Simulation summary

Compound  Space group  Case  Theory  Result  experiment
rhombohedral Ba₂NH  #166  -  DFT (LDA)  calculated Eg 0.77 eV  -
cubic Ni₃InN  #221  same cell size and shape as Ni₃CdN  DFT-PBEsol  mean density of states in a window of roughly ±0.2 eV centred on EF 0.350 states/eV per atom; highest spin magnetic moment among all atomic sites 0.000 μB; unscreened plasma energy averaged over polarisation directions 2.975 eV; ⟨ρλ⟩ (orientational average) 19.80 10⁻¹⁶ Ω m²  -
fcc Li  -  (110) in-plane biaxial strain of +3.6%, no out-of-plane cell relaxation  DFT-r2SCAN  ρ(300 K) 8.3 uOhm cm  unstrained Li (bcc, Im-3m): resistivity = 8.6 μΩ cm
cristobalite-type BPO₄  -  +1% (001) biaxial strain  DFT-r2SCAN  calculated lowest direct bandgap 8.373 eV  -
β-cristobalite SiO2  I-42d  -  DFT-PBEsol  C13 13.07 GPa; C33 82.30 GPa; C44 19.53 GPa; νH 0.047; vL (polycrystal) 5.229 km/s; polycrystalline shear wave velocity 3.606 km/s  SiO2 (amorphous): longitudinal speed of sound = 6000 m/s (293 K, inelastic X-ray scattering); SiO2 (amorphous, vitreous silica): transverse speed of sound = 3750 m/s (ultrasonics); SiO2 (amorphous, vitreous): Poisson's ratio = 0.17 (298 K)
CaF2  Fm-3m  -1.5% biaxial strain in the (001) plane, other dimensions held  DFT-PBEsol  conduction-band effective mass 0.55 m_0  -
half-Heusler LiAlSi  -  -2% (110) biaxial strain  DFT-PBEsol  atomic volume 16.7 Å³ per atom  unstrained LiAlSi (F-43m): volume = 17.38 Å³/atom (diffraction)
rhombohedral KYS₂  #166  -  revPBE  atomic volume 27.0 Å³ per atom  volume = 25.54 Å³/atom (293 K, diffraction)